G0W0 from HSE06 predicts that Si2Se (space group Cmcm) (start: HSE06) has a lowest direct HSE06+G0W0 bandgap of 1.04 eV and a difference between the lowest direct and fundamental band gaps (E_dir − Eg) from G₀W₀ on top of HSE06 of 0.00 eV.
DFT (r2SCAN) predicts that a Ti3Ge2(221) slab (space group P4/mbm) has a surface energy per unit area of 1.79 J/m².
DFT (PBEsol) predicts that InCa2 (space group Pnma) has an elastic shear modulus of 17 GPa and a Young's modulus of elasticity of 44 GPa.
r2SCAN+rVV10 gives Ta2CuTe4 (space group P21/m) (face: (0 0 1)) a (001) surface energy (lowest-energy termination) of 0.29 J/m² and a work function Φ of the (001) surface (lowest-energy termination) of 5.09 eV.
DFT (r2SCAN) gives InBi3O6 (space group Cmc21) an atomic volume of 16.0 Å³ per atom.
RPBE gives an Ag2Pd5Sb(114) slab (space group I4/mmm) (remark: on (114), next to Pd and Sb) a RPBE activation energy for O2* dissociation of 0.93 eV, an Ea(O2(g) dissociative adsorption, RPBE) of 0.81 eV, an E_ads(dissociated O2, adjacent fragments, RPBE) of -0.73 eV and an ETS for O2 dissociation in RPBE of 0.811 eV.
DFT (r2SCAN) predicts that Ru3V2Mg (space group P-3m1) has an E_f of -0.33 eV/atom.
DFT (r2SCAN) gives a rhombohedral aluminium carbide(0001) slab an IP of 4.13 eV.
DFT (r2SCAN) predicts that Cu3TlSe3 (space group R-3) has a density of 6.65 g/cm3, an energy above the convex hull of competing phases of 29 meV atom⁻¹, an E_coh of 3.31 eV/atom and a DOS(EF) of 0.78 per eV per atom.
HSE06+D3 predicts that CdCu2SiS4 (space group Pmn21) has an atomic volume of 18.6 Å³ per atom. As measured, it has a volume of 19.24 Å³/atom (diffraction).
r2SCAN+rVV10 gives SnCa3Se4 (space group Pmmm) a bulk modulus of 54 GPa.
DFT (r2SCAN) predicts that an Ir4Ca3Ge4(211) slab (space group I-43m) has a surface energy per unit area of 1.34 J/m².
DFT (r2SCAN) gives CuNiSe2 (space group P-1) an E_f of -0.26 eV/atom.
r2SCAN+rVV10 predicts that DyAsTe (space group Pnma) has an elastic shear modulus of 50 GPa and a Young's modulus of elasticity of 123 GPa.
DFT (r2SCAN) predicts that dihafnium silicide (Hf2Si) (space group I4/mcm) has a net magnetic moment μ of 0.00 μ_B/atom.
DFT (r2SCAN) predicts that Mn7YO12 (space group Im-3) has an atomic volume of 10.1 Å³ per atom.
DFT (r2SCAN) gives Y4SiSe3 (space group I4/mmm) a bulk modulus of 79 GPa.
DFT (r2SCAN) gives a Ga4NiTb(100) slab (space group Cmcm) (spin-paired calculation) a WF of 4.21 eV.
r2SCAN+rVV10 gives an AcLiS2(110) slab (space group P21/c) (remark: about 0.4 eV more on a face of like energy) a semi-local DFT electron affinity (EA) of 2.25 eV and an ionisation energy I at the semilocal level of 4.82 eV.
r2SCAN+rVV10 predicts that orthorhombic Cu2BaSe2 has an E_f of -1.06 eV/atom.
DFT (r2SCAN) gives Pd4Fe (space group I4/m) a max. atomic moment of 3.57 μ_B, a spontaneous magnetization of 0.73 T, a spin polarization ratio at the Fermi energy (absolute value) of 75 % and an energetic preference for ferromagnetism over the lowest-lying alternative ordering of 14 meV per magnetic atom.
DFT (r2SCAN) gives Al3ReNb4 (space group I4/mcm) a net magnetic moment μ of 0.00 μ_B/atom.
hybrid DFT (HSE06) gives Mn2Lu2O7 (space group Fd-3m) a calculated smallest direct gap of 2.86 eV, a density of 8.09 g/cm3 and an energy above the convex hull of competing phases of -26 meV atom⁻¹.
r2SCAN+rVV10 gives Y4C2Cl5 (space group C2/m) a bulk modulus of 41 GPa.